Task: estimate the r2SCAN result for triclinic ordered ZnS₀.₁₂₅Se₀.₈₇₅ (P1).
Answer: theoretical widest gap near the Fermi level 1.983 eV and theoretical gap between filled and empty levels 1.983 eV

Task: estimate the LDA result for orthorhombic potassium niobate.
Answer: theoretical widest gap near the Fermi level 1.919 eV and theoretical gap between filled and empty levels 1.919 eV

Experiment gives undoped AgSbO3 (phase not stated) a band gap of 2.3 eV.
Task: estimate the optB88-vdW result for an As-for-Sb substitution (AsSb) in monoclinic silver antimonate (AgSbO₃) (C2/m) (1 of 6 replaced).
Answer: theoretical widest gap near the Fermi level 0.355 eV and theoretical gap between filled and empty levels 0.355 eV

Measurements on WS2 (P63/mmc) find a band gap of 1.4 eV (indirect, bulk).
Q: What does r2SCAN0 give for 2H-tungsten disulfide (P6₃/mmc)?
A: The theoretical widest gap near the Fermi level is 2.336 eV and the theoretical gap between filled and empty levels is 2.336 eV.

As measured, undoped InGaZnO4 (R-3m) has a band gap of 3.27 eV (powder, optical gap).
Task: estimate the HSE06 result for a Li-for-Ga substitution (LiGa) in rhombohedral IGZO (InGaZnO₄) (R3m) (1 of 7 replaced).
Answer: theoretical widest gap near the Fermi level 2.277 eV, theoretical gap between filled and empty levels 0.284 eV, net spin moment of the cell 2 μB and largest spin moment on one atom 0.367 μB

Q: What does HSE06+D3(BJ) give for neutral interstitial Li (Liᵢ) in trigonal PdLi₂Br₆ (P3̄1m) (cell size N_atoms = 27)?
A: The theoretical widest gap near the Fermi level is 1.232 eV, the theoretical gap between filled and empty levels is 0.000 eV, the net spin moment of the cell is 1 μB and the largest spin moment on one atom is 0.206 μB.

As measured, BaS2 (C2/c) has a band gap of 2.72 eV (nanostructure, diffuse reflectance).
Q: What does HSE06@PBE give for BaS2 (C2/c)?
A: The theoretical widest gap near the Fermi level is 2.724 eV and the theoretical gap between filled and empty levels is 2.724 eV.

Experimentally, undoped Cu2WO4 (P1) has a band gap of 1.97 eV (powder, diffuse reflectance).
Task: estimate the TASK result for Ca substituting for Cu (site 1 of 5) in Cu2WO4 (P-1) (1 in 8).
Answer: theoretical widest gap near the Fermi level 0.942 eV and theoretical gap between filled and empty levels 0.381 eV

Task: estimate the r2SCAN result for a Cs-for-Ba substitution (CsBa) in triclinic RuLaBa₂O₆ (P1̄) (1 of 6 replaced) (remark: not the ground state).
Answer: theoretical widest gap near the Fermi level 0.736 eV and theoretical gap between filled and empty levels 0.000 eV

Task: estimate the HSE06 result for triclinic VAg₂AsO₆ (P1̄).
Answer: theoretical widest gap near the Fermi level 2.564 eV and theoretical gap between filled and empty levels 2.564 eV

Q: What does rMS-RPBEl give for cubic Co₄B₆O₁₃ (I4̄3m) (remark: not the ground state)?
A: The theoretical widest gap near the Fermi level is 1.822 eV and the theoretical gap between filled and empty levels is 1.822 eV.

Q: What does r2SCAN give for the neutral Fr vacancy (VFr) in cubic InNaFr₂Br₆ (Fm3̄m) (cell size N_atoms = 30)?
A: The theoretical widest gap near the Fermi level is 2.438 eV and the theoretical gap between filled and empty levels is 0.000 eV.

Task: estimate the HSE06 result for RbKPdC2 (P3m1).
Answer: theoretical widest gap near the Fermi level 2.385 eV and theoretical gap between filled and empty levels 2.385 eV

In experiments on In0.25Ga0.75N (alloy, P63mc), the band gap is 2.55 eV (film, 105 nm, 295 K, optical transmission).
Q: What does HSE06 give for rhombohedral ordered In₀.₂₅Ga₀.₇₅N (R3m)?
A: The theoretical widest gap near the Fermi level is 1.778 eV and the theoretical gap between filled and empty levels is 1.778 eV.

As measured, WTe2 (Pmn21) has a band gap of 0.07 eV (nanostructure, 1 layer, micro-focus laser ARPES at 30-40 K).
Task: estimate the vdW-DF3-opt2 result for a Cr-for-W substitution (CrW) in 2H-tungsten ditelluride (1 of 8 replaced).
Answer: theoretical widest gap near the Fermi level 0.592 eV and theoretical gap between filled and empty levels 0.592 eV

Measurements on undoped In2S3 (I41/amd) find a band gap of 2.12 eV (powder, optical characterisation).
Task: estimate the B3PW91 result for a neutral In vacancy (site 1 of 2) in In2S3 (Fddd) (40-atom cell) (remark: doubtful).
Answer: theoretical widest gap near the Fermi level 1.196 eV and theoretical gap between filled and empty levels 1.196 eV

Q: What does DD-r2SCANH give for a Pb-for-Tl substitution (PbTl) in cubic Tl₂MoNaF₆ (Fm3̄m) (1 of 6 replaced) (remark: doubtful: the moment doesn't fit the electron count, so bands are partly filled on this k-mesh)?
A: The theoretical widest gap near the Fermi level is 2.825 eV, the theoretical gap between filled and empty levels is 0.000 eV, the net spin moment of the cell is 9 μB and the largest spin moment on one atom is 2.025 μB.

Task: estimate the r2SCAN+D3(BJ) result for a neutral Ti vacancy (site 1 of 2) in Cu2Ti3O8 (C2/m) (26-atom cell) (remark: not the ground state).
Answer: theoretical widest gap near the Fermi level 1.437 eV and theoretical gap between filled and empty levels 0.000 eV

Task: estimate the DD-RSH-CAM result for a Sb-for-Zr substitution (SbZr) in monoclinic ZrLi₂K₂Te₄ (C2) (1 of 4 replaced) (remark: doubtful).
Answer: theoretical widest gap near the Fermi level 1.302 eV

Task: estimate the HSE06 result for Sb substituting for Sn (site 1 of 3) in Sn3Si5Ge8 (Pm) (1 in 6).
Answer: theoretical widest gap near the Fermi level 0.282 eV and theoretical gap between filled and empty levels 0.000 eV

Q: What does mTASK give for wurtzite-derived zinc silicon nitride?
A: The theoretical widest gap near the Fermi level is 4.606 eV and the theoretical gap between filled and empty levels is 4.606 eV.

Q: What does M11 give for a neutral Ga-on-Al antisite (site 2 of 2) in Ga2Al3P5 (I-4m2) (50-atom cell)?
A: The theoretical widest gap near the Fermi level is 6.997 eV and the theoretical gap between filled and empty levels is 6.997 eV.

Task: estimate the HSE06 result for rhombohedral NiCa₄O₆ (R3̄c).
Answer: theoretical widest gap near the Fermi level 3.140 eV and theoretical gap between filled and empty levels 3.140 eV

Task: estimate the HSE06 result for Zn substituting for In in In2Ga2PAs3 (Cmm2) (1 in 8).
Answer: theoretical widest gap near the Fermi level 0.880 eV and theoretical gap between filled and empty levels 0.000 eV

Q: What does PBE0 give for a Ga-for-In substitution (GaIn) in orthorhombic SnIn₂O₅ (Cmcm) (1 of 8 replaced)?
A: The theoretical widest gap near the Fermi level is 3.815 eV and the theoretical gap between filled and empty levels is 3.815 eV.

Q: What does CAM-B3LYP give for a P-for-S substitution (PS) in tetragonal Al₂CoS₄ (I4₁/amd) (1 of 16 replaced) (remark: not the ground state; doubtful: the moment doesn't fit the electron count, so bands are partly filled on this k-mesh)?
A: The theoretical widest gap near the Fermi level is 1.444 eV, the theoretical gap between filled and empty levels is 0.000 eV, the net spin moment of the cell is 11.5 μB and the largest spin moment on one atom is 2.558 μB.

Task: estimate the HSE12s result for a neutral La interstitial in CaLa2RuO6 (P21/c) (40-atom cell) (remark: doubtful).
Answer: theoretical widest gap near the Fermi level 2.260 eV

Task: estimate the HSE06 result for trigonal Zn₃Hg₂CdS₆ (P3m1).
Answer: theoretical widest gap near the Fermi level 1.381 eV and theoretical gap between filled and empty levels 1.381 eV

Task: estimate the PBEsol result for a Hf-for-Cu substitution (HfCu) in orthorhombic Cu₂AgPS₄ (Pmn2₁) (12.5% Hf substitution).
Answer: theoretical widest gap near the Fermi level 0.599 eV and theoretical gap between filled and empty levels 0.000 eV

Q: What does HLE16 give for neutral Cd on the Zn site (CdZn) (next to 4 S) in rhombohedral Zn₂Cd₅S₆Se (R3m) (cell size N_atoms = 42)?
A: The theoretical widest gap near the Fermi level is 2.580 eV and the theoretical gap between filled and empty levels is 2.580 eV.

Task: estimate the PBEsol result for rhombohedral LuNa₃Cl₆ (R3).
Answer: theoretical widest gap near the Fermi level 5.362 eV and theoretical gap between filled and empty levels 5.362 eV

Experiment gives CdS (F-43m) a band gap of 2.41 eV (cubic).
Q: What does PBEsol give for zinc-blende CdS (F-43m)?
A: The theoretical widest gap near the Fermi level is 0.971 eV and the theoretical gap between filled and empty levels is 0.971 eV.